GGA-PBE run on β-FeSO4 finished: volume = 12.3 Å³/atom; vs measured: volume = 11.81 Å³/atom (293 K, diffraction)
r²SCAN run on MnGeP2 chalcopyrite finished: volume = 20.6 Å³/atom
HSEsol run on HoAu3 (Pmmn) finished: volume = 18.9 Å³/atom; vs measured: volume = 19.13 Å³/atom (diffraction)
vdW-DF3-opt2 run on sphalerite-type CdSe finished: volume = 28.8 Å³/atom; vs measured: CdSe (P63mc): volume = 28.05 Å³/atom (diffraction)
r²SCAN+D4 run on cubic Laves phase ScNi2 finished: volume = 13.3 Å³/atom; vs measured: volume = 13.72 Å³/atom (diffraction)
revTPSS run on alpha-Co2Si finished: volume = 10.2 Å³/atom; vs measured: volume = 10.89 Å³/atom (diffraction)
r²SCAN+rVV10 run on Heusler Ni2NbGa (Fm-3m) finished: volume = 12.9 Å³/atom
GGA-PBEsol run on AlI3 (P21/c) finished: volume = 41.8 Å³/atom; vs measured: volume = 41.17 Å³/atom (diffraction)
r²SCAN run on Ti2InC MAX phase finished: volume = 15.0 Å³/atom
r²SCAN+U run on BaYb2CuO5 (Pnma) finished: volume = 13.2 Å³/atom; vs measured: volume = 13.28 Å³/atom (diffraction)
r²SCAN run on rock-salt HfC (Fm-3m) finished: volume = 12.5 Å³/atom
PBE+D3 run on LuAg2 (I4/mmm) finished: volume = 19.7 Å³/atom
BEEF-vdW run on Cs2CdGe3Se8 (P212121) finished: volume = 35.6 Å³/atom; vs measured: volume = 31.10 Å³/atom (293 K, diffraction)
r²SCAN run on Sc5Ge3 (P63/mcm) finished: volume = 20.1 Å³/atom
r²SCAN0 run on Ba3MgNb2O9 (P-3m1) finished: volume = 13.5 Å³/atom; vs measured: volume = 13.65 Å³/atom (diffraction)
optB86b-vdW run on Ba2ZrS4 (I4/mmm) finished: volume = 27.5 Å³/atom